Computed values

C2GeZr (#160) was studied in PBEsol, where its electron effective mass m* equals 0.41 m_0.

ordered ZnS0.5Te0.5 (#156) (at 1 gigapascals) was studied in PBEsol (remark: doubtful: the gap is so narrow that the bands may be inverted), where its electron effective mass m* equals 0.12 m_0.

ScAlN2 (C2/m) was studied in LAK, where its electron effective mass m* equals 0.58 m_0.

rock-salt BaTe (Fm-3m) (+1% biaxial strain in the (001) plane) was studied in r2SCAN (remark: doubtful), where its electron effective mass m* equals 0.39 m_0.

Within PBEsol, zinc-blende BP (F-43m) (+2.25% shear strain between [110] and [001]) (remark: doubtful) is found to have an electron effective mass m* of 0.31 m_0. Measurements on unstrained BP (zincblende, F-43m) find an electron mass of 0.67 m_e (300 K).

ordered Mg0.5Zn0.5Se (#186) was studied in LDA+U, where its electron effective mass m* equals 0.13 m_0.

MgHgS2 (P-4m2) was studied in PBEsol, where its electron effective mass m* equals 0.14 m_0.

wurtzite beryllium telluride was studied in LDA (VWN) (remark: doubtful), where its electron effective mass m* equals 0.36 m_0.

Within PBEsol, YScGa2N4 (P4mm) (remark: doubtful) is found to have an electron effective mass m* of 0.26 m_0.

rock salt cesium fluoride (at 6 gigapascals) was studied in GLLB-SC, where its electron effective mass m* equals 0.56 m_0.

Within PBEsol, matlockite-type BaClF (#129) is found to have an electron effective mass m* of 0.55 m_0.

LiS2Y (#166) (using the LiYSe2 cell parameters) was studied in LDA, where its electron effective mass m* equals 0.52 m_0.

Within PBEsol, ordered Ga0.5Al0.5Sb (#115) is found to have an electron effective mass m* of 0.11 m_0.

Within r2SCAN, ZnO (zinc oxide) (#216) is found to have an electron effective mass m* of 0.18 m_0. When ZnO (P63mc) is measured, the electron mass is 0.3 m_e.

Within AM05, antifluorite rubidium selenide (#225) is found to have an electron effective mass m* of 0.32 m_0.

Ca3CdO4 (#221) was studied in PBEsol, where its electron effective mass m* equals 0.23 m_0.